- Ba2NbSnO6 (space group P4/mmm, #123): LDA enthalpy of formation -3.06 eV/atom
- GaAlNAs (space group R3m, #160), (0001) in-plane biaxial strain of +1.5%: r²SCAN density of electronic states g(E) within roughly 0.2 eV on either side of the Fermi level 0.109 states/eV per atom, ΔE vs. the undeformed cell 4.320 meV per atom, mean biaxial stress (tension positive) 2.761 GPa
- NaFeO2 (space group C2/m, #12), +1% uniaxial strain parallel to [001]: PET-OMat-S (machine-learned potential) (remark: doubtful) ΔE vs. the undeformed cell 0.503 meV per atom, σ_uniaxial (tensile > 0) 1.497 GPa
- AuSn2 (space group Fm-3m), on the lattice of IrSn2: LDA density of electronic states g(E) within roughly 0.2 eV on either side of the Fermi level 0.471 states/eV per atom, C11 219.7 GPa, C12 161.9 GPa, C44 -18.22 GPa
- BiSbO4 (space group Cmmm, #65): RPBE+D3 calculated smallest valence-to-conduction band gap at the same k-point 1.872 eV
- cubic WO3: GGA-PBE (remark: without LO-TO splitting) highest-frequency Γ mode without LO–TO splitting 550 1/cm
- Mg4Zn3O7 (space group Cm, #8), under uniaxial strain of +3% in the [001] direction, other dimensions fixed: LDA conduction-band effective mass 0.27 m_e
- SiGe (space group Imm2, #44): GFN1-xTB (tight binding) Debye temperature from elastic constants 335.1 K
- Cs3Mg2MnF9 (space group P63/mmc): PBE+U magnetization M 0.33 μB/atom
- monoclinic AlGaO3 (space group C2/m, #12): GGA-PBE average nearest-neighbor distance at the 6-coordinate Al site 1.979 Å
- Ti (space group Fm-3m): spline MEAM (force field) Hill-averaged shear modulus GH 40.16 GPa, Young's modulus (Voigt–Reuss–Hill average) 106.1 GPa, energy relative to hcp 38.72 meV per atom, Poisson's ratio (Hill) 0.321, aggregate compressional wave velocity VP 5.842 km s⁻¹, transverse sound velocity vt of the polycrystalline aggregate 3.001 km s⁻¹ [experiment: Ti (P63/mmc): Poisson's ratio = 0.321 (isotropic), transverse speed of sound = 3.1 km/s (iodide titanium crystal bar); Ti (hcp): Young's modulus = 116 GPa (average); Ti (hcp, P63/mmc): longitudinal speed of sound = 6260 m/s; Ti (α (hcp), P63/mmc): shear modulus = 45.6 GPa (293 K)]
- Mg3In2O5F2 (space group I4/mmm): GGA-PBEsol atomic volume 13.1 Å^3/atom
- MgCdNF (space group P3m1), on the lattice of MgZnNF: GGA-PBEsol calculated E_gap 0.00 eV
- SiIn (space group I-4m2, #119), at a pressure of 1 GPa: GGA-PBEsol atomic volume 20.3 Å^3/atom
- In4Au3P7 (space group R3m, #160): GGA-PBE enthalpy of formation 0.02 eV/atom
- SnGeS4, nanosheet: GGA-PBEsol E_vac − E_CBM 5.54 eV
- B2AlN3 (space group R3): PET-OMat-S+D3(BJ) (machine-learned potential) atomic volume 7.4 Å^3/atom
- fluorite HfO2: HSE06@PBE calculated smallest valence-to-conduction band gap at the same k-point 5.633 eV [experiment: HfO2 (monoclinic, P21/c): smallest direct gap = 5.61 eV (powder, 300 K, diffuse reflectance)]
- InH2F (space group P4/mmm, #123), (001) in-plane biaxial strain of -0.5%: GGA-PBEsol calculated E_gap 0.00 eV
- ScNbO4 (space group Cmmm, #65), lattice parameters set to GaNbO4 values: GGA-PBEsol mean nearest-neighbour distance 1.947 Å, average nearest-neighbor distance at the 6-coordinate Sc site 2.031 Å
- WAg (space group Cmmm, #65), at a pressure of 5 GPa: GGA-PBEsol density of electronic states g(E) within roughly 0.2 eV on either side of the Fermi level 0.631 states/eV per atom, average Fermi velocity 5.829 10⁵ m/s
- HgMg3S4 (space group Pm, #6), at a pressure of 4.5 GPa: GGA-PBEsol lowest zone-centre optic mode frequency (negative when imaginary) 23.26 1/cm, direction-averaged optical dielectric constant 5.082, isotropically averaged refractive index n(λ → ∞) 2.254
- InMgBiH6 (space group P3m1, #156): GW (G0W0 from PBE) calculated smallest valence-to-conduction band gap at the same k-point 1.865 eV
- SiSn (space group P63/mmc, #194): GFN1-xTB (tight binding) (remark: doubtful: it relaxed to a cell whose proportions differ from the given one's by over 8%) relative energy E_rel (reference: P2/c structure) 164.0 meV per atom
- CrTaS4 (space group Cmmm, #65), +1.5% uniaxial strain parallel to [010]: MACE-MPA-0 (machine-learned potential) ΔE vs. the undeformed cell 1.733 meV per atom, σ_uniaxial (tensile > 0) 1.873 GPa
- HfZrSi2O8 (space group P2): r²SCAN atomic volume 10.0 Å^3/atom
- NaS (space group P63/mmc, #194): GGA-PBE density of electronic states g(E) within roughly 0.2 eV on either side of the Fermi level 2.030 states/eV per atom, average Fermi velocity 1.219 10⁵ m/s, relative energy E_rel (reference: P-62m structure) 598.7 meV per atom
- Heusler Co2MnSi, shear strain of +6.75% between the [110] and [001] directions: r²SCAN density of electronic states g(E) within roughly 0.2 eV on either side of the Fermi level 0.274 states/eV per atom, average Fermi velocity 5.768 10⁵ m/s, spin polarization near the Fermi level 98.94 %, maximum local spin moment 3.045 μ_B [experiment: unstrained Co2MnSi (Heusler, Fm-3m): ordered moment = 3.57 μB (for Mn)]
- TiNbSe4 (space group Cmmm, #65): GGA-PBEsol crystal density 5.665 g/cc, mean nearest-neighbour distance 2.498 Å, cell length a 8.763 Å, lattice parameter b 8.878 Å, lattice parameter c 3.441 Å, average nearest-neighbor distance at the 3-coordinate Se site 2.532 Å
- FeSi-type RuSi (space group P213), -1.5% biaxial strain in the (001) plane: GGA-PBE atomic volume 13.1 Å^3/atom
- Ge3Sn (space group P-3m1, #164), (0001) in-plane biaxial strain of -1.6%: SevenNet-l3i5 (machine-learned potential) atomic volume 26.2 Å^3/atom
- Ag4CuAl5 (space group P-6m2, #187), at a pressure of 4.5 GPa: GGA-PBE calculated E_gap 0.00 eV